First-principles data

## ordered PtGe0.25Si0.75 (space group Pmn2_1, #31), +1.2% isotropic strain within the (010) plane
DFT (PBEsol) results
volume: 15.4 Å³ per atom

## alpha-quartz SiO2 (space group P3_221, #154), +0.8% isotropic strain within the (0001) plane
DFT (PBE) results
remark: without LO-TO splitting
ω_max(Γ): 1139 1/cm
experiment: unstrained SiO2 (P3221): highest zone-centre phonon 1157 cm⁻¹ (1.5 K, infrared reflectivity fit)

## ordered WTaGe0.5Si3.5 (space group Pm, #6)
DFT (r2SCAN) results
D(E) averaged from about 0.4 eV below to about 0.4 eV above E_F: 0.227 states/eV per atom

## InAlAsSb (space group P3m1)
PW91 results
remark: doubtful
modulus of rigidity (Hill average): 24.44 GPa
Hill-averaged Young's modulus: 62.92 GPa
elastic stiffness constant C11: 84.02 GPa
elastic stiffness constant C12: 37.83 GPa
elastic stiffness constant C13: 24.11 GPa
elastic stiffness constant C33: 103.0 GPa

## LaGdB8C4 (space group I4/mmm)
DFT-LDA results
magnetic moment per atom: 0.48 Bohr magnetons per atom

## CaAl2Ge2 (space group P-3m1, #164)
PET-OMAD-S (machine-learned potential) results
volume: 21.1 Å³ per atom
experiment: volume 21.68 Å³/atom (293 K, diffraction)

## ordered SrMo0.5W0.5O4 (space group I-4, #82)
PET-MAD-S 1.6 (machine-learned potential) results
remark: without LO-TO splitting
ω_max(Γ): 912 1/cm

## epsilon-Fe
DFT (PBE) results
lowest Γ-point phonon frequency excluding acoustic modes (imaginary reported as negative): 238.3 1/cm